Within DFT-PBE, a neutral Ba vacancy in Ba2ZrTiO6 in Fm-3m (30-atom cell) is found to have a computed max. energy gap near E_F of 2.231 eV and a computed HOMO-LUMO energy gap ΔE_HL of 0.000 eV. Experimentally, undoped Ba2ZrTiO6 (alloy, Pm-3m) has a band gap of 3.3 eV (diffuse reflectance).
The point defect Cu_Sn (3-fold site) in SnZnSeTe in P3m1, #156 (1 in 8) was studied in DFT (LDA) (remark: doubtful: it includes the strain energy of another functional's geometry), where its substitution energy E_sub equals 1.1 eV.
Within DFT (LDA), Sn₂Si₃C₂Ge₃(11-20) surface in R3m, #160 (5.6 Å film) is found to have an E_vac − E_F of 4.9 eV.
The point defect In_Zn in Cd₃ZnSe₄ in P-43m, #215 (1 in 4) was studied in PET-OMAD-S+D3(BJ) (machine-learned potential), where its substitution energy E_sub equals 0.5 eV.
Within RPBE, Ga₃P₂As(010) surface in Imm2, #44 (11.8 Å film) is found to have an electron affinity χ of 4.0 eV.
SnGe₅C₆ in Cm, #8 was studied in DFT-PBEsol, where its volume equals 13 A^3/atom.
PdTeSe in P3m1, #156 was studied in DFT-PBE, where its heat of formation equals -0.3 eV atom⁻¹.
Within DFT-PBEsol, Y₂Sc₂AlPN₄ in Imm2, #44 is found to have a volume of 14 A^3/atom.
The point defect Sc_Y in Y₃SiN₄Br in P-43m, #215 (1 in 12) was studied in DFT-PBE, where its substitution energy E_sub equals 0.2 eV.
Within DFT-PBE, TiFeSb₄(100) surface in I422, #97 (10.0 Å film) is found to have a net magnetic moment μ of 0.4 Bohr magnetons per atom.
In₂AlAsSb₂ in P3m1, #156 was studied in DFT (LDA) (remark: doubtful), where its electronic DOS in a window of about ±0.4 eV centered on the Fermi energy equals 0.058 states/eV per atom.
A neutral In vacancy in Mg2In3AlO8 in R-3m (28-atom cell) was studied in DFT-PBEsol, where its mean radial displacement of the defect's first coordination shell (positive outward) equals 0.152 angstrom and its maximum change in position of a host atom equals 0.169 angstrom.
The neutral point defect V_Mo (site 2 of 2) in TaWMo₂Se₈ in Pmm2, #25 (24-atom cell) was studied in PBE+D3(BJ), where its electronic DOS in a window of about ±0.4 eV centered on the Fermi energy equals 0.614 states/eV per atom.
Within DFT-PBEsol, Ni₂TlSe₂ in I4/mmm, #139 is found to have an electronic DOS in a window of about ±0.2 eV centered on the Fermi energy of 0.924 states/eV per atom.
Al substituting for Si in SiGe in R-3m (under -1% of biaxial strain in the (0001) plane ({111} on the underlying cubic axes), 7.14% Al) was studied in DFT-PBEsol, where its unit cell dimension a equals 3.893 angstrom, its cell parameter along the c axis equals 19.39 angstrom, its doped-site bond distance d_avg, averaged over the 4 nearest neighbours equals 2.435 angstrom and its relative variation of the volume per atom equals 0.829 %.
Within DFT-r2SCAN, SnSi in F-43m is found to have a volume of 27 A^3/atom.
hcp rhenium(11-20) surface in P6₃/mmc, #194 (12.4 Å film) was studied in DFT-PBEsol, where its mean nearest-neighbor separation equals 2.609 angstrom, its slab thickness between the outermost nuclei equals 10.70 angstrom and its shortest interatomic distance equals 2.529 angstrom.
A (001) slab of gray tin (tin) (4.9 Å film, hydrogen-capped) was studied in DFT (LDA), where its computed E_g (direct) equals 1.739 eV. As measured, bulk Sn (α, Fd-3m) has a band gap of 0.0 eV (0 K).
As₂Te₃ (arsenic tritelluride) in C2/m, #12 was studied in CHGNet 0.3.0+D3(BJ) (machine-learned potential), where its volume equals 27 A^3/atom. When As2Te3 (C2/m) is measured, the volume is 28.25 Å³/atom (diffraction).
Within SevenNet-0 (machine-learned potential), TaNb in Cmme, #67 is found to have a volume of 18 A^3/atom.
An isolated sheet of InGaS₂ in R3m, #160 (2 layers) was studied in r2SCAN+rVV10 (remark: doubtful), where its electron affinity χ equals 4.1 eV.
The neutral point defect Sn_Mg in MgSn₃O₄ in I4mm, #107 (32-atom cell) was studied in HSEsol, where its computed max. energy gap near E_F equals 1.567 eV and its computed HOMO-LUMO energy gap ΔE_HL equals 1.567 eV.
AgCu₂Sn(100) surface in Pmn2₁, #31 (4.4 Å film) was studied in revPBE, where its E_vac − E_F equals 4.3 eV.
Within DFT-PBE, Hf₃CN₂(001) surface in I4/mmm, #139 (13.8 Å film) is found to have a mean nearest-neighbor separation of 2.242 angstrom, a slab thickness between the outermost nuclei of 11.56 angstrom and a shortest interatomic distance of 2.163 angstrom.
A (111) film of Au (about 9 Å thick, with Mo for the outermost Au) was studied in DFT-PBE, where its electron spin polarization in an energy window around E_F equals 16.49 % and its highest spin magnetic moment among all atomic sites equals 0.234 μ_B.
Within DFT-r2SCAN, HfWO5 in Pmm2 (remark: doubtful: it includes the strain energy of another functional's geometry) is found to have a heat of formation of -2.8 eV atom⁻¹.
Al substituting for Si in Ni2Si in Pnma (25% Al) was studied in DFT-PBE, where its unit cell dimension a equals 4.972 angstrom, its lattice parameter b equals 3.747 angstrom, its cell parameter along the c axis equals 7.182 angstrom, its doped-site bond distance d_avg, averaged over the 10 nearest neighbours equals 2.473 angstrom and its relative variation of the volume per atom equals 0.998 %.
A (010) film of SnSiO4 (about 9 Å thick ({100} on the underlying tetragonal axes), with S for the outermost O) was studied in DFT-PBEsol, where its computed E_g (direct) equals 1.255 eV.
The (100) surface of Zr3Ga2 in P4/mbm (10.9 Å film) was studied in DFT (LDA) (remark: doubtful: it includes the strain energy of another functional's geometry), where its surface energy σ equals 2.3 J/m^2.
Within DFT-PBEsol, the neutral point defect V_Mg (next to 3 S and 1 Se) in Mg₂SSe in R3m, #160 (32-atom cell, from the pure elements) (remark: doubtful: it includes the strain energy of another functional's geometry) is found to have an E_f of 5.8 eV.
Ru₃RhCo₂Al₆(100) surface in P2/m, #10 (12.4 Å film) was studied in DFT-r2SCAN, where its E_vac − E_F equals 4.8 eV.
The neutral point defect Cuᵢ in cooperite (platinum monosulfide) (under -1% of biaxial strain in the (001) plane, 32-atom cell) was studied in DFT-PBEsol, where its computed max. energy gap near E_F equals 0.228 eV and its computed HOMO-LUMO energy gap ΔE_HL equals 0.000 eV. Experimentally, undoped PtS (P42/mmc) has a band gap of 0.64 eV (thermal gap).